First-principles data

crystal & space group & case & theory & calculated band gap [eV] & observed \\
\hline
anatase TiO$_2$ & - & -1.5% (100) biaxial strain & HSE & 3.6 & unstrained TiO2 (anatase, I41/amd): band gap 3.2 eV \\
W2CoPtP2 & Pmn21 & -1.5% biaxial strain in the (001) plane, other dimensions held & GGA-PBE & 0.0 & - \\
TaMo$_2$B$_6$ (tantalum molybdenum boride) & P6/mmm & strained +4.5% in shear between [11$\bar{2}$0] and [1$\bar{1}$00] & GGA-PBEsol & 0.0 & - \\
Ge$_3$Si$_5$ & Amm2 & - & PBE0 & 1.7 & - \\
w-BN & P6$_3$mc & +1% (11$\bar{2}$0) biaxial strain & GW (G0W0@LDA) & 7.0 & unstrained BN (hexagonal, P63/mmc): band gap 6.0 eV (direct) \\
NaPAsI & Pmm2 & on the lattice of AgPAsI & HSEsol & 0.0 & - \\
HfTaNb$_2$C$_4$ (hafnium tantalum niobium carbide) & C2/m & -2% (001) biaxial strain & GGA-PBEsol & 0.0 & - \\
MoSeS & P$\bar{6}$m2 & - & HSE06@PBE & 0.9 & MoSeS (P3m1): optical gap 1.68 eV (film, 1 layer, photoluminescence) \\
GaAl$_3$As$_4$ (gallium aluminum arsenide) & Amm2 & - & GW (G0W0@PBE) & 1.9 & Ga0.25Al0.75As (alloy, F-43m): band gap 2.0 eV (300 K, indirect, Schottky barrier photoresponse) \\
antifluorite Na$_2$Te & - & - & GW (G0W0@PBE) & 3.4 & - \\
stannite Cu2CdSnSe4 & I-42m & at 2 GPa & HSE & 0.4 & Cu2CdSnSe4 (I-42m) at ambient pressure: band gap 0.96 eV \\
MoSe$_2$ (molybdenum selenide) & - & 2D sheet, uniaxially strained in-plane by +1%, normal to a shortest lattice vector & HSE & 2.0 & - \\
ThCr2B6 & Immm & - & MS2 & 0.0 & - \\
BaLiTeF & P4/nmm & -2.4% biaxial strain in the (110) plane & GGA-PBEsol & 2.5 & - \\
Sr$_2$HfSnO$_6$ (strontium hafnium tin oxide) & Fm$\bar{3}$m & - & PBE0@PBE & 6.5 & - \\
FeNiB$_2$ (iron nickel boride) & Pmn2$_1$ & -1.2% (001) biaxial strain & GGA-PBE & 0.0 & - \\
wurtzite CdS & P63mc & -2.4% biaxial strain in the (0001) plane & LDA & 0.9 & unstrained CdS (wurtzite, P63mc): band gap 2.45 eV \\
Ga$_2$InPAs$_2$ & P3m1 & - & HSE & 0.6 & - \\
Pb$_2$ScTaO$_6$ (lead scandium tantalum oxide) & P4/mmm & - & LDA & 1.9 & - \\
NaScZn4As4 & P2/m & - & r²SCAN & 0.2 & - \\
InAlO$_3$ (indium aluminum oxide) & R3c & -0.75% [1$\bar{1}$00] uniaxial strain & HSE06@PBE & 4.1 & - \\
InY2AlN4 & P3m1 & - & PW91 & 1.1 & - \\
Te-I & - & (0001) biaxial strain, ε$_∥$ = +1%, ε$_⊥$ = 0 & GGA-PBEsol & 0.0 & unstrained Te (P3221): band gap 0.33 eV \\
beta-TaNO & P2$_1$/c & -1.2% [001] uniaxial strain & r²SCAN & 2.3 & unstrained TaNO (P21/c): band gap 2.4 eV \\
AlB5N6 & Amm2 & - & HSE06@PBE & 3.9 & - \\
MnC2O6 & P21/c & - & r2SCAN+D3(BJ) & 2.1 & - \\
AlBN$_2$ & R3m & +0.5% (0001) biaxial strain & GW (G0W0@PBE) & 4.6 & - \\
Ga$_2$PAs & P$\bar{4}$m2 & +0.5% (100) biaxial strain & r²SCAN & 1.5 & unstrained Ga2PAs (alloy, F-43m): band gap 2.0 eV (300 K) \\
SrCaZr$_2$O$_6$ (strontium calcium zirconium oxide) & Fm$\bar{3}$m & - & HSE & 4.9 & - \\
Cd$_2$Mg$_2$SeTe$_3$ & Cm & +0.8% [001] uniaxial strain & HSE06@PBE & 1.9 & - \\
ZnSn$_3$O$_4$ (zinc tin oxide) & P4mm & under 1 GPa pressure & PBE0@PBE & 2.1 & - \\
La2RuScO6 & P4/mmm & - & GGA-PBE & 0.0 & - \\